{"compound": "TaWMo2Co12", "space_group": "P-6m2, #187", "method": "r2SCAN", "net magnetic moment [μB/atom]": 0.32}
{"compound": "Al3N2As", "space_group": "Cmc21, #36", "system": "biaxial ε_∥ = +2.25%, (001) plane", "method": "TM", "hole mass (harmonic mean over directions) [m_e]": 1.040, "energy relative to the unstrained cell [meV/atom]": 12.30, "mean in-plane stress, positive in tension [GPa]": 6.430}
{"compound": "Nb3CrAl2C2", "space_group": "P3m1, #156", "method": "AM05", "density of states within about 0.2 eV of the Fermi level [states/eV per atom]": 0.438}
{"compound": "YPt5As", "space_group": "P4/mmm", "method": "OFR2", "formation energy [eV/atom]": -0.73}
{"compound": "Sn3CGe2", "space_group": "P-4m2, #115", "method": "r2SCAN", "density of states within about 0.4 eV of the Fermi level [states/eV per atom]": 0.125}
{"compound": "Ca2MgO3", "space_group": "P-3m1", "method": "WC", "hole mass (harmonic mean over directions) [m_e]": 0.883}
{"compound": "TaCu", "space_group": "P4/mmm", "method": "RPA@r2SCAN", "remark": "doubtful: it includes the strain energy of another functional's geometry", "formation energy [eV/atom]": 0.16}
{"compound": "θ-Al2O3", "space_group": "C2/m", "system": "+3.38% shear strain between [100] and [010]", "method": "HSE06", "remark": "doubtful: the differences between the cells may be largely numerical noise or rounding", "mean electron effective mass [m_e]": 0.38}
{"compound": "KBaP", "space_group": "F-43m", "method": "r2SCAN", "mean electron effective mass [m_e]": 0.28}
{"compound": "La2Zn5Al3", "space_group": "P-4m2, #115", "system": "P = 4.5 GPa", "method": "PBEsol", "volume [Å³/atom]": 18.4}
{"compound": "Al2Fe3Ge", "space_group": "R-3m", "method": "PBEsol", "remark": "not the ground state", "formation energy [eV/atom]": -0.24}
{"compound": "C18H12N4", "space_group": "P-1, #2", "method": "r2SCAN+D3(BJ)", "lattice constant a [Å]": 6.347, "lattice constant b [Å]": 7.503, "lattice constant c [Å]": 8.044, "density [g/cm³]": 1.320, "mean distance to the nearest neighbour [Å]": 1.141, "shortest distance from C to its first shell of neighbours [Å]": 1.081, "expt.": "a = 6.389, b = 7.608, c = 8.311 Å (single crystal, 295 K, single-crystal X-ray diffraction, on the paper's own axes)"}
{"compound": "Ca4HfZr3S12", "space_group": "Pm, #6", "method": "HSE06", "theoretical band gap [eV]": 1.52}
{"compound": "Mg6Pt2Ag", "space_group": "P-3m1, #164", "method": "MACE-MPA-0 (machine-learned potential)", "elastic constant C44 [GPa]": 15.71, "Poisson's ratio (Hill average)": 0.369, "longitudinal speed of sound in a polycrystal [km/s]": 3.832, "transverse speed of sound in a polycrystal [km/s]": 1.744, "elastic Debye temperature [K]": 223.6}
{"compound": "CoPtNi2Cu4", "space_group": "I4mm, #107", "method": "PET-OMat-S (machine-learned potential)", "volume [Å³/atom]": 12.0}
{"compound": "S8O (octasulfur monoxide)", "space_group": "Pca21, #29", "system": "P = 2 GPa", "method": "r2SCAN+D3(BJ)", "volume [Å³/atom]": 20.6, "expt.": "S8O (Pca21) at ambient pressure: volume 23.66 Å³/atom (diffraction)"}
{"compound": "MoCo3B2", "space_group": "P6/mmm, #191", "method": "r2SCAN", "density of states within about 0.2 eV of the Fermi level [states/eV per atom]": 0.685}
{"compound": "AlTaNi2", "space_group": "P4/mmm, #123", "method": "r2SCAN", "volume [Å³/atom]": 12.8}
{"compound": "Rb2NaLaF6", "space_group": "I4/m, #87", "method": "DD-PBE0", "theoretical smallest direct gap [eV]": 11.74}
{"compound": "Hf2GeSiO8", "space_group": "P2/m, #10", "method": "PBEsol", "formation energy [eV/atom]": -2.85}
{"compound": "AuNaS", "space_group": "Cmcm, #63", "method": "PET-OMAD-S (machine-learned potential)", "volume [Å³/atom]": 22.8}
{"compound": "SrMg5Pb2O", "space_group": "Cm, #8", "method": "r2SCAN", "density of states within about 0.2 eV of the Fermi level [states/eV per atom]": 0.227}
{"compound": "In2Ga3P2Sb3", "space_group": "R3m, #160", "method": "HSE06", "theoretical band gap [eV]": 0.00}
{"compound": "Al4Si2SeS", "space_group": "P1, #1", "method": "HSE06", "formation energy [eV/atom]": -0.36}
{"compound": "Ge6Se5Te", "space_group": "C2/m, #12", "system": "-1% strain applied along the [010] axis", "method": "r2SCAN", "energy relative to the unstrained cell [meV/atom]": 0.497, "uniaxial stress, positive in tension [GPa]": -0.723}
{"compound": "Ni7Zn3", "space_group": "C2/m, #12", "method": "MACE-MPA-0 (machine-learned potential)", "bulk modulus [GPa]": 162}
{"compound": "B11 TiAg", "method": "LDA", "density of states within about 0.2 eV of the Fermi level [states/eV per atom]": 0.524}
{"compound": "ZrVS4", "space_group": "P-3m1", "method": "HSE06+D3(BJ)", "largest spin moment on one atom [μB]": 1.109}
{"compound": "HfCl4 (hafnium tetrachloride)", "space_group": "P2/c, #13", "system": "biaxial ε_∥ = +2%, (001) plane", "method": "rev-vdW-DF2", "energy relative to the unstrained cell [meV/atom]": 0.886, "mean in-plane stress, positive in tension [GPa]": 0.377}
{"compound": "InZnVF6", "space_group": "P312, #149", "system": "NM calculation", "method": "WC", "remark": "doubtful: it includes the strain energy of another functional's geometry", "energy relative to the ferromagnetic start [meV per V atom]": 962.4}
{"compound": "Na2MnF6", "space_group": "P-31m, #162", "method": "PBEsol", "formation energy [eV/atom]": -2.60}
{"compound": "rutile vanadium dioxide", "method": "MS-B86bl", "density of states within about 0.2 eV of the Fermi level [states/eV per atom]": 0.437, "spin polarisation near the Fermi level [%]": 100, "largest spin moment on one atom [μB]": 1.124}